DFT results

| formula | space group | case | functional | electron work function [eV] | experiment |
|---|---|---|---|---|---|
| cubic PtYb₃N | Pm-3m | (110)-oriented surface | r²SCAN+rVV10 | 2.91 | - |
| cubic PtPdCa₂ | Fm-3m | (111)-oriented surface | GGA-PBE | 3.18 | - |
| rhombohedral La₂PTe | R-3m | (10-14)-oriented surface | GGA-PBE | 2.94 | - |
| hexagonal iridium monosilicide | P6₃/mmc | (10-10)-oriented surface | GGA-PBE | 4.76 | IrSi (Pnma): work function = 5.08 eV (photoemission in UHV) |
| orthorhombic PtBa₂ | Cmcm | (010)-oriented surface | GGA-PBE | 2.33 | - |
| Cu2SnO3 | C2/m | (100) surface | r²SCAN | 4.59 | - |
| orthorhombic RhLaGe₂ | Cmcm | (131)-oriented surface | r²SCAN | 3.75 | - |
| alpha-WB | I41/amd | (112) surface | r²SCAN | 4.78 | - |